Compound; Space group; Case; Theory; Remark; Result; lab value
cooperite (platinum(II) sulfide); -; -1.5% equibiaxial strain in (001); GW (G0W0 from PBE); -; theoretical band gap 0.99 eV; unstrained PtS (P42/mmc): optical gap = 0.8 eV (300 K, direct)
Co3Al; R-3m, no. 166; -; SevenNet-l3i5 (machine-learned potential); -; volume per atom 11.4 Å3/atom; -
SbInF6; R-3, no. 148; -2.25% biaxial strain parallel to (0001), zero out-of-plane strain; PBEsol; doubtful; harmonic mean of the directional hole effective masses 1.601 m_e; -
AlTi3Te6; R-3, no. 148; -; v2-sregTM; -; D(E) averaged from about 0.2 eV below to about 0.2 eV above E_F 0.862 states/eV per atom; -
ordered Si0.5Sn0.5; P6_3mc, no. 186; -; LDA; -; "shear modulus (VRH average) 40.07 GPa; Hill Young's modulus E_H 99.46 GPa; second-order elastic constant C11 122.8 GPa; second-order elastic constant C12 39.92 GPa; second-order elastic constant C13 28.84 GPa"; -
Zn3Sn; Pm-3m, no. 221; -; SevenNet-0 (machine-learned potential); -; volume per atom 18.6 Å3/atom; -
CuAg2PO4; P1, no. 1; -; r²SCAN; -; enthalpy of formation -1.29 eV atom⁻¹; -
YZnSn; P63/mmc; -0.5% biaxial strain in the (0001) plane; r²SCAN+D3(BJ); -; "D(E) averaged from about 0.2 eV below to about 0.2 eV above E_F 0.420 states/eV per atom; avg. in-plane stress (+ = tension) -0.656 GPa"; -
calcium orthostannate (Ca2SnO4); I4/mmm, no. 139; -; r²SCAN; -; volume per atom 13.8 Å3/atom; Ca2SnO4 (Pbam): volume = 13.02 Å³/atom (diffraction)
SnClI; Pnma; +1% uniaxial strain along [010], other dimensions held; LDA; -; theoretical band gap 2.26 eV; -
UKCsBr6; F-43m, no. 216; +1.5% biaxial strain parallel to (111), zero out-of-plane strain; r²SCAN; -; net magnetization 0.22 Bohr magnetons per atom; -
chloroform (CHCl3); P6_3, no. 173; 3 GPa; LDA; -; average electron effective mass 1.11 m_e; -
CdSb2S4; R-3m; -; PET-MAD-S 1.6+D3(BJ) (machine-learned potential); without LO-TO splitting; ω_max(Γ) 284 cm^-1; -
Na3NbO8; I-42m; -; HSE06; -; "ρ 3.156 g/cm³; mean distance to the closest neighbouring atom 1.733 Å; unit-cell parameter a 6.156 Å; unit-cell edge length c 8.050 Å; mean first-shell distance at the Na site 2.739 Å"; -
PbFCl-type NdSF; -; -; r²SCAN; -; volume per atom 17.8 Å3/atom; volume = 17.88 Å³/atom (diffraction)
BaPb3S4; Cmmm; -; AM05; -; θ_D^el 227.3 K; -